DFT results

crystal & space group & case & method & remark & computed electronic band gap [eV] & expt. \\
\hline
indium gallium zinc oxide & R3m, rhombohedral & ε$_{biax}$ = +2.4% in the (0001) plane & PBEsol & - & 1.1 & unstrained InGaZnO4 (phase not stated): band gap = 3.4 eV \\
moissanite-6H (carborundum) & - & initial space group P63mc & HSE06 & - & 3.0 & band gap = 3.02 eV (6H) \\
Ge & P43212 & - & HSE06 & - & 0.8 & - \\
GeHfO3 & I4/m & - & HSE06@PBE & - & 3.0 & - \\
MnFeP$_2$ & Cc, monoclinic & - & PBEsol & - & 0.0 & - \\
K$_2$MgF$_2$Cl$_2$ & I4/mmm, tetragonal & - & PBE0@PBE & - & 7.1 & - \\
ordered Cd$_{0.5}$Zn$_{0.5}$Hf$_2$O$_5$ & Amm2, orthorhombic & - & LAK & - & 4.2 & - \\
monoclinic aluminium niobate & C2/m, monoclinic & [100] axis strained uniaxially by +2.4% & LAK & - & 4.2 & - \\
Al2PAs & R3m & - & PBE & - & 1.4 & - \\
Zr$_3$Ti$_4$N$_7$ & R3m, rhombohedral & - & PBE & - & 0.0 & - \\
Ga2AlSb3 & I-4m2 & - & PBEsol & - & 0.4 & - \\
SrAg4PBi & R3m & - & PBEsol & - & 0.0 & - \\
Ti$_5$V$_3$Si$_8$ & Cmmm, orthorhombic & [001] axis strained uniaxially by +3% & r2SCAN & - & 0.0 & - \\
Ga$_6$PAs$_5$ & P3m1, trigonal & lattice fixed to that of Al$_6$PAs$_5$ & PBE0 & - & 2.2 & - \\
Ru$_2$SnSeS$_2$ & Pc, monoclinic & - & LAK & doubtful: the gap is so narrow that the bands may be crossed or inverted & 0.1 & - \\
cubic lanthanum aluminum oxide & Pm-3m, cubic & - & WC & - & 3.4 & LaAlO3 (amorphous): band gap = 5.6 eV \\
NaIO$_2$Br$_2$ & Cmcm, orthorhombic & - & HSE06@PBE & - & 3.0 & - \\
ordered Mg$_{0.5}$Zn$_{0.5}$O & R-3m, rhombohedral & ε$_{biax}$ = -3% in the (0001) plane & GW (G0W0 from PBEsol) & - & 4.8 & Mg0.5Zn0.5O (alloy, P63mc): band gap = 4.5 eV (film) \\
YbGePCl & R3m, rhombohedral & - & rev-vdW-DF2 & 4f levels left out & 1.1 & - \\
ScNbCS & R3m, rhombohedral & [0001] axis strained uniaxially by -1.6% & PBE & - & 0.0 & - \\
TaSiC$_2$ & P3m1, trigonal & ordered, space group P3m1, 38% unlike pairs & TPSS & - & 0.0 & - \\
ordered Mg$_{0.6}$Zn$_{0.4}$O & I4/mmm, tetragonal & under an applied pressure of 20 GPa & revTPSS & - & 2.7 & - \\
Ag$_6$InSn & Pmm2, orthorhombic & ε$_{biax}$ = +1% in the (100) plane & PBEsol & - & 0.0 & - \\
Ni$_3$Sn$_2$Sb$_2$ & C2/m, monoclinic & lattice fixed to that of Ni$_3$Sn$_2$Bi$_2$ & PBEsol & - & 0.0 & - \\
ordered Sn$_{0.5}$Ge$_{0.5}$S$_{0.25}$Se$_{0.75}$ & Pm, monoclinic & under an applied pressure of 3 GPa & LDA & doubtful: the gap is so narrow that the bands may be crossed or inverted & 0.1 & - \\
ordered PbHf$_{0.5}$Zr$_{0.5}$O$_3$ & R3m, rhombohedral & - & HSE06@PBE & - & 4.5 & - \\
InGaN2 & P3m1 & - & B3PW91 & - & 1.5 & In0.5Ga0.5N (alloy, wurtzite, P63mc): band gap = 1.75 eV (film, 295 K, optical absorption) \\
Ga4TeSeS2 & P3m1 & -3.6% biaxial strain in the (0001) plane, other dimensions held & PBEsol0 & - & 1.2 & - \\
LaLuAl$_2$O$_6$ & P4/mmm, tetragonal & under an applied pressure of 2.5 GPa & HSE06@PBE & - & 5.0 & - \\
NbWRh$_3$Co$_3$ & P-4m2, tetragonal & - & PBE & - & 0.0 & - \\
Pt6Ge2Si & P-62m & +2% uniaxial strain along [1-100] & LDA & - & 0.0 & - \\
HfSnTe4 & I-4 & under biaxial strain of +1.2% in the (001) plane & PBE & - & 0.3 & - \\